First-principles data

At the DFT (PBE) level, a substitutional Mg impurity at the Al site (site 1 of 7) in Al₇P₂As₅ [R3m, No. 160] (site fraction 1/21) shows a calculated largest Eg near the Fermi energy of 1.339 eV and a calculated energy gap between occupied and unoccupied states of 0.000 eV.

At the AM05+U level, Cl substituting for O in Ba2ZrTiO6 [Fm-3m] (1 in 24) shows a calculated largest Eg near the Fermi energy of 2.553 eV and a calculated energy gap between occupied and unoccupied states of 0.000 eV. When undoped Ba2ZrTiO6 (alloy, Pm-3m) is measured, the band gap is 3.3 eV (diffuse reflectance).

At the DFT (PBE) level, AlSb [F-43m] shows a calculated largest Eg near the Fermi energy of 1.220 eV and a calculated energy gap between occupied and unoccupied states of 1.220 eV. Experimentally, AlSb (F-43m) has a band gap of 1.58 eV (zincblende, 300 K).

According to PBEsol+D3, matlockite-type CaFBr has a calculated largest Eg near the Fermi energy of 5.169 eV and a calculated energy gap between occupied and unoccupied states of 5.169 eV.

According to BLYP, a substitutional vanadium impurity at the Ti site in SrTiO₃ [P4/mmm, No. 123] (biaxial ε∥ = +1.5% on (001), 25% V) has a calculated largest Eg near the Fermi energy of 1.208 eV and a calculated energy gap between occupied and unoccupied states of 0.000 eV. Experimentally, undoped SrTiO3 (cubic perovskite, Pm-3m) has a band gap of 3.25 eV.

According to DFT (r2SCAN), a substitutional Ti impurity at the Bi site (site 1 of 2) in Bi₂GaAlO₆ [R3, No. 146] (site fraction 1/8) has a calculated largest Eg near the Fermi energy of 2.156 eV and a calculated energy gap between occupied and unoccupied states of 0.949 eV.

At the DFT (LDA) level, a substitutional Se impurity at the Cl site (next to 2 Zn) in MgZnCl₄ [P4̄m2, No. 115] (doped with 3.12% selenium) shows a calculated largest Eg near the Fermi energy of 2.744 eV and a calculated energy gap between occupied and unoccupied states of 0.696 eV.

At the DFT (PBEsol) level, Mg₂CdO₃ [Immm, No. 71] shows a calculated largest Eg near the Fermi energy of 1.532 eV and a calculated energy gap between occupied and unoccupied states of 1.532 eV.

At the GFN1-xTB (tight binding) level, Ge₃Si₂ [Cm, No. 8] shows a calculated largest Eg near the Fermi energy of 0.255 eV and a calculated energy gap between occupied and unoccupied states of 0.255 eV. Experimentally, Si0.4Ge0.6 (alloy, amorphous) has an optical gap of 1.53 eV (film, hydrogenated (about 10 at.% H), E04 gap (absorption 10^4 cm-1), photothermal deflection spectroscopy).

According to RPBE, Si₄Ge₃Sn [R3m, No. 160] has a calculated largest Eg near the Fermi energy of 0.254 eV and a calculated energy gap between occupied and unoccupied states of 0.254 eV.

At the DFT (PBE) level, Zn₅Se₂Te₃ [Cm, No. 8] shows a calculated largest Eg near the Fermi energy of 0.645 eV and a calculated energy gap between occupied and unoccupied states of 0.645 eV.

According to WC, a neutral vacancy on the Al sublattice in InAlO₃ [R32, No. 155] (simulation box of 40 atoms) has a calculated largest Eg near the Fermi energy of 2.337 eV and a calculated energy gap between occupied and unoccupied states of 0.000 eV.